Calculated properties

PET-OMat-S (machine-learned potential) predicts that Be4Se3O in P-43m (-2% uniaxial strain along [110]) has an energy relative to the unstrained cell of 3.086 meV/atom and a uniaxial stress, positive in tension of -3.427 GPa.

WC predicts that ZrTiTa4Mo6 in C2/m (at 2.5 GPa) has a density of states within about 0.4 eV of the Fermi level of 1.012 states/eV per atom.

mBJ predicts that MgCd<sub>2</sub>ZnO<sub>4</sub> in #160 ([0001], [11-20] shear strain component = +3.6%) has a computed smallest direct gap of 1.744 eV.

HSE gives B2 WMo in Pm-3m a computed band gap of 0.00 eV.

GGA-PBEsol predicts that NaBrF2 in P63/mmc (remark: without LO-TO splitting) has a top optical phonon of 520 cm⁻¹.

PBEsol+DMFT gives Sb<sub>2</sub>CrO<sub>2</sub>Te<sub>3</sub> in #139 a largest lasting moment of a d shell in the paramagnet of 3.681 μB and a largest instantaneous moment of a d shell of 3.864 μB.

SG4 predicts that BaTa<sub>2</sub>As<sub>2</sub>O<sub>11</sub> in #166 has a mean electronic relative permittivity of 3.885, a long-wavelength refractive index (mean over directions) of 1.971 and a birefringence (extraordinary less ordinary index) of -0.106.

r²SCAN predicts that In3Al3P5Sb in P3m1 has a lowest optical phonon at the zone centre (negative if imaginary) of 30.61 cm⁻¹, a mean lattice thermal conductivity at 300 K of 14.32 W/(m K), a lattice thermal conductivity across the c axis at 300 K of 18.59 W/(m K) and a mean lattice thermal conductivity at 300 K with a single isotope of each element of 14.36 W/(m K).

PET-MAD-S 1.6 (machine-learned potential) predicts that Ag<sub>4</sub>Hg in #71 has a shear modulus (Hill average) of 22.39 GPa, a Young's modulus (Hill average) of 61.57 GPa, a Poisson's ratio (Hill average) of 0.375, a longitudinal speed of sound in a polycrystal of 3.121 km/s, a transverse speed of sound in a polycrystal of 1.396 km/s and an elastic Debye temperature of 178.0 K.

PET-OMAD-S (machine-learned potential) predicts that AlTaPt<sub>2</sub> in #25 has an energy of formation of -0.73 eV per atom.

r²SCAN gives Sr<sub>2</sub>CuO<sub>2</sub>I in #166 (remark: doubtful: two programs disagree under PBEsol) a mean electron mass of 0.99 electron masses.

HISS predicts that Au<sub>3</sub>VTe<sub>4</sub> in #215 has an elastic constant C44 of 14.45 GPa, a Poisson's ratio (Hill average) of 0.285, a longitudinal speed of sound in a polycrystal of 2.522 km/s, a transverse speed of sound in a polycrystal of 1.383 km/s and an elastic Debye temperature of 145.8 K.

r²SCAN predicts that KLu<sub>2</sub>NbO<sub>6</sub> in #146 (remark: without LO-TO splitting) has a top optical phonon of 701 cm⁻¹.

GGA-PBEsol predicts that Mn<sub>2</sub>NiPt<sub>9</sub> in #164 has a volume of 14.3 Å³ per atom.

HSE gives CdB<sub>2</sub>GeO<sub>6</sub> in #148 (lattice fixed to that of MgB<sub>2</sub>GeO<sub>6</sub>) a computed band gap of 6.52 eV.

GFN1-xTB (tight binding) predicts that zinc-blende boron arsenide (+0.8% axial strain in the [110] direction) has a volume of 13.1 Å³ per atom. In experiments on unstrained BAs (F-43m), the volume is 13.63 Å³/atom (diffraction).